Computed values

Crystal; Space group; Case; expt.; Method; Remark; Result
V2ZrHf2O10; R3m; -; -; PBE; -; total magnetic moment per atom 0.13 μB per atom
Ge2SeTe; P3m1; -0.75% uniaxial strain along [11-20]; -; PBEsol; -; mean atomic volume 23.8 A^3/atom
PtSSe; -; two-dimensional crystal, +2% biaxial strain in its plane; -; PW91; doubtful; valence band maximum below the vacuum level 6.37 eV
MgSr2B2O6; C2/m; -1.5% biaxial strain in the (010) plane; -; PBE; -; "longest O bond length in the first coordination shell 1.397 Å; perpendicular strain ε⊥ along the (010) normal 0.674 %"
Ge3Si; P-3m1; +1.6% uniaxial strain along [0001]; -; GFN1-xTB (tight binding); -; calculated band-gap energy 0.00 eV
InAl3O6; R3; -; -; LDA; doubtful: it includes the strain energy of another functional's geometry; ΔEf -2.97 eV per atom
α-dilithium oxide; -; -1% biaxial strain in the (111) plane; unstrained Li2O (Fm-3m): band gap 8.0 eV; HSE06@PBE; -; calculated band-gap energy 6.69 eV
fluorite cadmium difluoride; -; -3.6% biaxial strain in the (001) plane; unstrained CdF2 (Fm-3m): highest zone-centre phonon 315 cm⁻¹ (300 K, Raman scattering); PBEsol+D3(BJ); without LO-TO splitting; highest phonon wavenumber at q = 0 (without LO–TO splitting) 364 cm^-1
Al4Te2SeS; -; two-dimensional crystal; -; PBE0@PBE; -; calculated band-gap energy 2.56 eV
Ni3CoGeSi3; Pm; +3% biaxial strain in the (010) plane, other dimensions held; -; MACE-MPA-0 (machine-learned potential); -; "strain energy 22.06 meV/atom; average in-plane normal stress (+ tensile, − compressive) 8.839 GPa"
AlGa3P4; Cm; +1.5% biaxial strain in the (001) plane; -; PBE; -; mean atomic volume 21.3 A^3/atom
VTaN2; Pmm2; -2% uniaxial strain along [100]; -; PET-OMAD-S (machine-learned potential); -; "strain energy 8.649 meV/atom; tension-positive uniaxial stress -14.64 GPa"
Lu2AgNaO4; I-4m2; -; -; MACE-MPA-0 (machine-learned potential); -; ΔEf -2.68 eV per atom
PtWSe2Te2; P2/m; -; -; optB88-vdW; doubtful: the average over energy may be far from the value at the Fermi level itself, and can even change the other way; density of states within about 0.2 eV of the Fermi energy 0.617 states/eV per atom
Cd2TeS; P-4m2; -; -; PET-OMAD-S+D3(BJ) (machine-learned potential); -; ΔEf -0.44 eV per atom
β-tritin tetranitride; P63/m; -; Sn3N4 (γ, spinel, Fd-3m): band gap 1.55 eV; HSE06@PBE; -; calculated band-gap energy 1.31 eV
NiAl2B6; C2/m; -; -; PW91; doubtful: it includes the strain energy of another functional's geometry; ΔEf -0.05 eV per atom
Pd2TeSeS2; Pc; +3.6% uniaxial strain along [001]; -; PBEsol; doubtful: it relaxed to a cell whose proportions differ from the given one's by over 8%; mean atomic volume 21.6 A^3/atom
Sr2AsF; P4/mmm; -3% biaxial strain in the (001) plane, other dimensions held; -; SevenNet-l3i5 (machine-learned potential); without LO-TO splitting; highest phonon wavenumber at q = 0 (without LO–TO splitting) 265 cm^-1
Ni3IrSi4; Pm; +1.5% biaxial strain in the (010) plane, other dimensions held; -; rSCAN; -; calculated band-gap energy 0.00 eV
Re4S3Se3Te2; Pm; -; -; LDA; -; density of states within about 0.4 eV of the Fermi energy 0.315 states/eV per atom
Sn3Si5Ge8; Cm; Cm order with 50% unlike pairs; -; PET-OMat-S (machine-learned potential); -; "Hill-averaged shear modulus GH 39.57 GPa; isotropic Young's modulus in the Voigt–Reuss–Hill (VRH) scheme 96.99 GPa; Poisson's ratio from the Hill-averaged bulk and shear moduli 0.225; estimated Vickers hardness (empirical correlation) 5.976 GPa; vL (polycrystal) 4.958 km/s; aggregate shear-wave velocity VS 2.952 km/s"
zinc-blende InSb; F-43m; -; Knoop hardness 223 kgf/mm² (zincblende, 300 K), longitudinal speed of sound 3.8 km/s, transverse speed of sound 1.91 km/s (293 K), Debye temperature 203 K; PET-MAD-S 1.6 (machine-learned potential); -; "estimated Vickers hardness (empirical correlation) 3.202 GPa; vL (polycrystal) 3.595 km/s; aggregate shear-wave velocity VS 1.943 km/s; Debye temperature from elastic constants 197.4 K"
monoclinic Cr3Se4; C2/m; -; ordered moment 3 μB (for Cr, 4.2 K, Cr II site); LDA; -; "density of states within about 0.2 eV of the Fermi energy 0.329 states/eV per atom; spin polarization near the Fermi level 85.41 %; largest on-site spin moment 3.724 Bohr magnetons"
AlZnScO4; R3m; -; -; PBE; doubtful; directionally averaged hole effective mass (harmonic mean) 1.826 m0
SnSiGe2; P31m; -3% biaxial strain in the (0001) plane; -; PBEsol; -; perpendicular strain ε⊥ along the (0001) normal 1.326 %
Si5C; I-4m2; -1% uniaxial strain along [001]; -; GFN1-xTB (tight binding); -; "density of states within about 0.2 eV of the Fermi energy 0.059 states/eV per atom; strain energy 0.612 meV/atom; tension-positive uniaxial stress -1.094 GPa"
1T-HfS2; P-3m1; -; static permittivity 23.1 (CdI2 type, in the basal plane, 298 K, from oscillator fit to reflectance, infrared reflectance); PBE+D3(BJ); -; static k value 30.1
Al2CuCo; P4/mmm; +1.5% uniaxial strain along [100]; -; r²SCAN; -; total magnetic moment per atom 0.17 μB per atom
hafnium titanate; Pmc21; +1.5% biaxial strain in the (100) plane; -; r²SCAN; -; "longest Hf bond length in the first coordination shell 2.159 Å; perpendicular strain ε⊥ along the (100) normal -0.751 %"
AlPdMg2; F-43m; on the lattice of Li2PdAl; -; revPBE; -; "density of states within about 0.2 eV of the Fermi energy 0.236 states/eV per atom; mean carrier speed at the Fermi energy 10.34 10⁵ m/s"
ZnGeN2; P3m1; +2.4% uniaxial strain along [11-20], other dimensions held; unstrained ZnGeN2 (Pna21): highest zone-centre phonon 785.9 cm⁻¹ (single crystal, polarized micro-Raman); PBE; without LO-TO splitting; highest phonon wavenumber at q = 0 (without LO–TO splitting) 728 cm^-1